First-principles data

HSE06 run on Cu2TeS3 (Cc) finished: calculated band gap = 1.5 eV
a hydrogen-like model (on r2SCAN's band mass) run on Ga6AuAg2Li3O12 (C2/m), Zn(Ga) (remark: a hydrogen-like estimate) finished: acceptor transition level of the dopant relative to the valence-band maximum = 0.06 eV, depth ΔE of the deepest defect level from the closer of E_c and E_v = 0.06 eV
r2SCAN run on Ca7FeHf6N14 (calcium iron hafnium nitride) (P-1), neutral Va(N), N-rich finished: defect formation energy = 0.8 eV
band alignment (HSE06, as a correction to r2SCAN) run on (100) GeSi2O6 surface (Pnma), against: GaAs finished: HSE06 conduction band offset relative to GaAs = 0.09 eV, HSE06 hole injection barrier from GaAs = 4.48 eV, lower of the HSE06 electron and hole injection barriers from GaAs = 0.09 eV
r2SCAN run on Na3SrNb4O12 (sodium strontium niobium oxide) (R-3c), (10-11)-oriented surface finished: surface energy γ = 1.1 J/m2
r2SCAN run on SrSi (strontium silicide) (I41/acd) finished: magnetic moment per atom = 0.0 μ_B/atom
r2SCAN run on (11-1) Ca3Sr2Si2N6 surface (C2/m) finished: IP = 2.3 eV
r2SCAN+rVV10 run on Y2CuSi (yttrium copper silicide) (R3m) finished: mean E_vac for a set of vacancies = 2.28 eV
optB86b-vdW run on InSi4S (R-3m) finished: volume = 22 Å3/atom
the study of doping limits (r2SCAN+rVV10, against HSE06's band edges) run on Hg3As4O12I2 (P-1) finished: n-type dopability limit below the conduction-band minimum (CBM) = -0.14 eV
r2SCAN run on CuScGaO4 (copper scandium gallium oxide) (P2/m) finished: volume = 11 Å3/atom
an estimate of Ce³⁺'s light (PBEsol ΔSCF and a learned potential's force constants, scaled to measurement) run on BaCaSiO4 (P3) (remark: in a strongly distorted host) finished: est. Ce(III) 5d-to-4f transition energy in emission = 3.04 eV
HSE06 run on ZnN2H4 (I-42d) finished: calculated band gap = 3.8 eV
PBEsol run on Mg2TiVRh4 intermetallic (Fd-3m) finished: bulk modulus B_0 = 187 GPa
r2SCAN run on BeBaSiO2F4 (P21/m) finished: density = 3.64 g cm⁻³, decomposition energy ΔE_d (compound minus competing phases) = 42 meV/atom, E_coh per atom = 5.78 eV/atom
HSE06 run on α-SeO2 finished: calculated band gap = 5.1 eV
r2SCAN run on CaFe2O4-type Gd2BaO4, He(i) finished: binding energy E_b of one inserted He atom = -1.19 eV, excess volume of the cell with one added He atom over the pristine cell = 3.7 Å3, difference in total cell magnetic moment (with minus without one interstitial He atom) = 0.00 μ_B
r2SCAN run on TaNbC2 (P63/mmc), dilute Cu solute finished: solution energy of Cu = 3.13 eV, solution energy of Cu referenced to its chemical potential at saturation = 3.13 eV, change in supercell volume due to one Cu atom = 8.7 Å3, heat of solution at saturation minus that from the element = 0.00 eV
r2SCAN run on N4H16KMgZn6In2F21 (P1) finished: volume = 9 Å3/atom
r2SCAN run on Ag2SrSiSe4 (I222) finished: electronic contribution to the dielectric constant from r2SCAN = 6.83
an estimate of Ce³⁺'s light (PBEsol ΔSCF and a learned potential's force constants) run on Cs3CaH5 (cesium calcium hydride) (Immm) finished: estimated ΔE_Stokes(Ce³⁺) = 0.43 eV, predicted full width at half maximum of each of the two Ce³⁺ emission sub-bands at room temperature = 378 meV
r2SCAN run on YNi3Ge3 (P4/nmm), (001) surface, no spin finished: workfunction = 4.7 eV
r2SCAN run on LuSc5WN8 (Immm) finished: magnetic moment per atom = 0.0 μ_B/atom
r2SCAN run on Co12Ni12IrAu8 intermetallic (P-3) (remark: the magnetic order is undecided) finished: magnetic moment per atom = 0.9 μ_B/atom
r2SCAN run on BaCu3PaSe5 (barium copper protactinium selenide) (C2/m), (100)-oriented surface finished: IP = 2.9 eV
r2SCAN+rVV10 run on Zn2BeTe3 (Cc) finished: density = 5.55 g cm⁻³, decomposition energy ΔE_d (compound minus competing phases) = 7 meV/atom, E_coh per atom = 2.96 eV/atom
HSE06 run on In3GaSe3 (Pnnm) finished: formation enthalpy = -0.5 eV/atom
r2SCAN run on Li2PtSi (lithium platinum silicide) (F-43m) finished: volume = 13 Å3/atom
r2SCAN run on Sm2O2(CO3) (Cmcm), (110) surface finished: surface energy γ = 0.9 J/m2
r2SCAN run on MgBeTe2 (magnesium beryllium telluride) (Pna21) finished: shear elastic modulus = 23 GPa, Young's modulus of elasticity = 58 GPa
r2SCAN run on YbBe2N2 (I4/mcm) (remark: with spin-orbit coupling) finished: decomposition energy ΔE_d (compound minus competing phases) = 37 meV/atom
HSE06 run on Lu2Mn3O7 (Pnnm) finished: calculated band gap = 2.3 eV